Experiment gives AgAlS2 (I-42d) at ambient pressure a band gap of 3.13 eV (single crystal, room-temperature gap). We ran r2SCANh on tetragonal silver aluminum sulfide in P-4m2 (at 0.5 GPa) and found that its calculated smallest direct gap is 2.779 eV. We ran MACE-MPA-0+D3(BJ) (machine-learned potential) on monoclinic K2LuAlO4 in P2/m and found that its shear modulus (Hill average) is 60.22 GPa, its Young's modulus (Hill average) is 151.8 GPa, its Poisson's ratio (Hill average) is 0.260, its longitudinal speed of sound in a polycrystal is 5.883 km/s, its transverse speed of sound in a polycrystal is 3.349 km/s and its elastic Debye temperature is 467.7 K. We ran HSE06 on trigonal Cd3Mg3S5Te in P3m1 (remark: doubtful: it includes the strain energy of another functional's geometry) and found that its formation energy is -1.08 eV per atom. We ran HSE06 on tetragonal Hf3Ru2Pt in P4/mmm (remark: without LO-TO splitting) and found that its highest zone-center phonon frequency is 202 cm⁻¹. When Hg3Zn5S5Se3 in P3m1 is calculated with PET-MAD-S 1.6 (machine-learned potential), the lowest optical phonon at the zone centre (negative if imaginary) is 12.36 cm⁻¹. We ran optPBE-vdW on tetragonal FrCdI2Cl in P4/mmm and found that its formation energy is -1.37 eV per atom. When trigonal MgBe5S2Te4 in P3m1 (+3% uniaxial strain along [0001]) is calculated with r2SCAN (remark: without LO-TO splitting), the highest zone-center phonon frequency is 580 cm⁻¹. We ran PET-OMAD-S (machine-learned potential) on hexagonal Ti2Al in P63/mmc (remark: without LO-TO splitting) and found that its highest zone-center phonon frequency is 359 cm⁻¹. We ran TASK on tetragonal MnInGaTe4 in I-4 (remark: not the ground state) and found that its net magnetic moment is 0.71 μB per atom. We ran PBEsol on orthorhombic Pb3SO4I2 in Amm2 and found that its lowest optical phonon at the zone centre (negative if imaginary) is -114.9 cm⁻¹, its mean electronic relative permittivity is 7.395 and its long-wavelength refractive index (mean over directions) is 2.719. We ran HSE06 on tetragonal ZrRh2Li in P4/mmm and found that its lowest optical phonon at the zone centre (negative if imaginary) is 129.3 cm⁻¹. When tetragonal BaCaBiF in P4/nmm is calculated with r2SCAN, the formation energy is -2.22 eV per atom. We ran r2SCAN on rhombohedral InSbO3 in R3m (at 1.5 GPa) and found that its static dielectric constant is 9.1. When tetragonal Mg2NiPd3Al2 in I4mm is calculated with r2SCAN, the density of states within about 0.4 eV of the Fermi level is 0.386 states/eV per atom, the highest zone-centre vibration of the computed cell is 320.4 cm⁻¹ and the energy of mixing from MgNi2Al and MgPd2Al in the P4/mmm structure is 13.27 meV/atom. When tetragonal BaTeS2 in P4mm is calculated with PET-OMAD-S (machine-learned potential), the highest zone-centre vibration of the computed cell is 226.0 cm⁻¹. When orthorhombic Sc3Rh3Fe2CoCd3 in Imm2 is calculated with HSE12s (remark: doubtful: it relaxed to a cell whose proportions differ from the given one's by over 8%), the density of states within about 0.4 eV of the Fermi level is 0.546 states/eV per atom, the spin polarisation near the Fermi level is -21.80 %, the largest spin moment on one atom is 3.552 μB and the energy of mixing from ScRhFeCd and ScRhCoCd in the F-43m structure is 10.88 meV/atom. When tetragonal CaC4Se4 in I41/amd is calculated with r2SCAN (remark: doubtful), the hole mass (harmonic mean over directions) is 1.289 m_e. In experiments on La4Ti3O12 (R-3), the volume is 12.33 Å³/atom (diffraction). When La4Ti3O12 in R-3 is calculated with r2SCAN, the volume is 12.3 Å³ per atom. When orthorhombic TaNb3Mo4 in Pmmm (-0.8% uniaxial strain along [010]) is calculated with PBEsol, the volume is 16.3 Å³ per atom. When cubic HfPdZn2 in F-43m is calculated with HSE06, the volume is 16.1 Å³ per atom. We ran PBEsol on tetragonal TaPt8 in I4/mmm (+1.6% uniaxial strain along [100], other dimensions held) and found that its density of states within about 0.2 eV of the Fermi level is 0.870 states/eV per atom, its energy relative to the unstrained cell is 4.765 meV/atom and its uniaxial stress, positive in tension is 6.074 GPa. We ran r2SCAN on orthorhombic InAl2PAs2 in Immm and found that its density of states within about 0.2 eV of the Fermi level is 0.347 states/eV per atom. When monoclinic GeSiS2Se2 in C2 is calculated with r2SCAN0, the calculated smallest direct gap is 3.817 eV. When tetragonal HfPdAgSi2 in I-4m2 (on the lattice of HfPdCuSi2) is calculated with r2SCAN, the density of states within about 0.2 eV of the Fermi level is 0.261 states/eV per atom, the Drude plasma energy (mean over directions) is 4.725 eV, the Drude plasma energy (in the basal plane) is 4.592 eV, the Drude plasma energy (along c) is 4.982 eV, the resistivity times mean free path, ρλ (mean over directions) is 15.08 10⁻¹⁶ Ω m² and the resistivity times mean free path, ρλ (in the basal plane) is 16.06 10⁻¹⁶ Ω m². We ran r2SCAN+SOC on orthorhombic LuCoC2 in Amm2 (+1.5% shear strain between [001] and [010]) and found that its density of states within about 0.2 eV of the Fermi level is 0.360 states/eV per atom, its energy relative to the unstrained cell is 1.188 meV/atom and its shear stress is 2.264 GPa. When orthorhombic Ag2SnSe2Te in Cmc21 is calculated with optB88-vdW (remark: doubtful: it includes the strain energy of another functional's geometry), the formation energy is -0.14 eV per atom. We ran HSE06 on Lu2Se3 in R-3c and found that its formation energy is -2.04 eV per atom. We ran r2SCAN+D3(BJ) on monoclinic Sr2YAgSe4 in P2/m (at 8 GPa) and found that its mean electronic relative permittivity is 6.477 and its long-wavelength refractive index (mean over directions) is 2.545. In experiments on FeGa (R-3m), the volume is 13.33 Å³/atom (diffraction). We ran HSE06 on hexagonal FeGa in P6/mmm and found that its volume is 15.8 Å³ per atom. We ran PBEsol on tetragonal Ga4PAs2Sb in P-42m and found that its bulk modulus is 67 GPa. When cubic RhSbSe in P213 is calculated with r2SCAN+SOC, the volume is 20.1 Å³ per atom. We ran TM on PdAuAgIn in I-4m2 (-3.6% biaxial strain in the (100) plane, other dimensions held) and found that its density of states within about 0.2 eV of the Fermi level is 0.357 states/eV per atom, its mean Fermi velocity is 9.559 10⁵ m/s, its energy relative to the unstrained cell is 48.67 meV/atom and its mean in-plane stress, positive in tension is -14.14 GPa.